Simulation summary

Nb2S3Se (No. 187), P-6m2 site ordering, fraction of unlike pairs = 15%
functional: PET-OMAD-S (machine-learned potential)
remark: doubtful: it includes the strain energy of another functional's geometry
energy of formation: -1.06 eV per atom

Co3Cu (P-6m2)
functional: BLYP
net moment: 1.18 μB per atom

GaIn2Sb2As (No. 44)
functional: DFT (PBEsol)
volume: 30.3 Å³ per atom

ZrN (No. 194), uniaxial strain ε = +1.5% along [11-20]
functional: CHGNet 0.3.0 (machine-learned potential)
energy relative to the unstrained cell: 1.348 meV/atom
uniaxial stress, positive in tension: 2.293 GPa

Sn2Sb2Se5 (No. 8)
functional: DFT (LDA)
volume: 26.9 Å³ per atom

VTaO5 (No. 10), under 15 GPa pressure
functional: PET-OMat-S (machine-learned potential)
volume: 11.5 Å³ per atom
experiment: VTaO5 (Pnma) at ambient pressure: volume = 16.19 Å³/atom (diffraction)

CuAu-type GaInP2
functional: SevenNet-l3i5+D3(BJ) (machine-learned potential)
lowest optical phonon at the zone centre (negative if imaginary): 86.93 cm⁻¹

AlMn3C (No. 221)
functional: DFT (PBE)
density of states within about 0.2 eV of the Fermi level: 0.765 states/eV per atom
spin polarisation near the Fermi level: -42.11 %
largest spin moment on one atom: 1.352 μB
experiment: ordered moment = 1.25 μB (perovskite type, for Mn)

VSe (No. 194)
functional: MACE-MPA-0 (machine-learned potential)
remark: not the ground state
energy of formation: -0.49 eV per atom

AuSb2 (No. 225)
functional: DFT (LDA)
volume: 25.5 Å³ per atom
experiment: volume = 24.57 Å³/atom (diffraction)

Al3P2As (No. 156)
functional: PBEsol+D3(BJ)
remark: without LO-TO splitting
top optical phonon: 447 cm⁻¹

Ti2ZrN3 (No. 164), uniaxial strain ε = +1.5% along [0001]
functional: DFT (PBEsol)
volume: 10.2 Å³ per atom

GaCuS2 (No. 156)
functional: DFT (PBE)
energy of formation: -0.49 eV per atom

Mo2WTaP4 (No. 25)
functional: DFT (r2SCAN)
energy of formation: -0.69 eV per atom

AlPO4 (P63mc), +1.2% biaxial strain in the (0001) plane
functional: PBE+D4
mean electron mass: 0.61 electron masses

Ga2S2Te (No. 139)
functional: PBE+D3(BJ)
energy of formation: -0.19 eV per atom